Simulation summary

Measurements on unstrained Hf2Ge (I4/mcm) find a band gap of 0 eV (metallic, no gap). According to HSE12s+SOC, Hf2Ge (I4/mcm, tetragonal) (+1.5% [001] uniaxial strain) has a computed energy gap of 0.00 eV.

Experimentally, Se (P3121) has a band gap of 1.8 eV (0 K). At the r2SCAN+rVV10 level, Se (C2/m) shows a computed energy gap of 0.00 eV.

According to DFT-HSE06, IrNi5 (P-62m, hexagonal) (biaxial ε_∥ = +0.75%, (0001) plane) has a computed energy gap of 0.00 eV.

According to DFT-HSE06, Rb3VTe4 (I-43m) has a computed energy gap of 1.52 eV.

According to SOGGA, ZrRh2Ga (Fm-3m, cubic) has a computed energy gap of 0.00 eV.

According to DFT-HSE06, InAl6P2As5 (Imm2, orthorhombic) has a computed energy gap of 1.99 eV.

According to HSE06+D3, La4HF3Cl8 (Imm2) (at 0.5 GPa) has a computed energy gap of 5.50 eV.

According to DFT-HSE06, CrRuIr2 (P4/mmm, tetragonal) (lattice fixed to that of NbRuIr2) (remark: doubtful) has a computed energy gap of 0.00 eV.

At the PBEsol+DMFT level, Fe2CoNi9 (P4/mmm, tetragonal) shows a computed energy gap of 0.00 eV.

According to evGW0@PBEsol, CsKMg2BiSb (Aem2, orthorhombic) (lattice fixed to that of RbKMg2BiSb) has a computed energy gap of 1.26 eV.

At the TM level, As2STe2 (R-3m, rhombohedral) shows a computed energy gap of 0.63 eV.

According to DFT-HSE06, Sn2As2Se5 (P-3m1) (P-3m1 order with 29% unlike pairs) has a computed energy gap of 0.33 eV.

According to HSEsol, Al2BN2As (P3m1, trigonal) (lattice fixed to that of Al2BN2P) has a computed energy gap of 0.00 eV.

According to DFT-r2SCAN, Nb5Ir7 (Pmm2, orthorhombic) (uniaxial strain ∥ [010]: +2.4%, transverse dimensions constant) has a computed energy gap of 0.00 eV.

According to DFT-HSE06, YCd2Al2 (I4/mmm, tetragonal) has a computed energy gap of 0.00 eV.

According to DFT-PBEsol, Sn9Ge3Si8 (C2, monoclinic) (+1% [001] uniaxial strain) has a computed energy gap of 0.00 eV.

According to N12-SX, C13H6Cl2N3O2 (P21/c, monoclinic) (biaxial ε_∥ = -1.5%, (001) plane) has a computed energy gap of 1.16 eV.

According to rev-vdW-DF2, BrI (P63/mmc) has a computed energy gap of 0.00 eV.

According to HISS, C24H20O4 (P21/c) (at 4 GPa) has a computed energy gap of 0.75 eV.

At the DFT-HSE06 level, Ba2Ga3Al4Ge (P-4m2, tetragonal) (biaxial ε_∥ = +4.5%, (001) plane) shows a computed energy gap of 0.00 eV.

According to evGW0@r2SCAN, Ba3ZrTi2O9 (Amm2, orthorhombic) (P = 3 GPa) has a computed energy gap of 3.99 eV.

According to PBEsol+DMFT, RhSeSO8 (Cm, monoclinic) has a computed energy gap of 0.41 eV.

According to DFT-PBEsol, BaPb3O4 (P-62c, hexagonal) has a computed energy gap of 2.00 eV.

As measured, unstrained Ga2O3 (α, corundum, R-3c) has a band gap of 5.1 eV. According to DFT-HSE06, α-gallium oxide (R-3c, rhombohedral) (biaxial ε_∥ = -2.4%, (10-10) plane) has a computed energy gap of 4.85 eV.

At the AM05 level, Ti2AuAg (Pmma, orthorhombic) shows a computed energy gap of 0.00 eV.

As measured, MgZn2O3 (alloy, P63mc) has a band gap of 3.99 eV (film, optical transmission). At the HSE06@PBE level, MgZn2O3 (I-4m2, tetragonal) shows a computed energy gap of 3.24 eV.

According to DFT-r2SCAN, TaNbPt (Fmmm, orthorhombic) (lattice fixed to that of TaNbNi) has a computed energy gap of 0.00 eV.

Experimentally, Bi2GeO5 (orthorhombic, Cmc21) has an optical gap of 3.35 eV (powder, nanostructure, from absorption edge near 370 nm, nanosheet microflowers, UV-vis diffuse reflectance). At the DFT-PBEsol level, Bi2GeO5 (Cmc21, orthorhombic) (biaxial ε_∥ = -2%, (100) plane) shows a computed energy gap of 2.52 eV.

At the r2SCAN0 level, In7AlSb8 (Amm2) (-3% uniaxial strain along [010], other dimensions held) shows a computed energy gap of 1.57 eV.

Measurements on MgO (Fm-3m) find a band gap of 7.8 eV (rock-salt, approximate). At the MS2 level, B1 magnesium oxide shows a computed energy gap of 5.18 eV.

At the DFT-HSE06 level, HfRuRhIn (P-43m, cubic) shows a computed energy gap of 0.00 eV.

At the DFT (LDA) level, VReSe2Te2 (P-6m2) (on the lattice of MoReSe2Te2) shows a computed energy gap of 0.00 eV.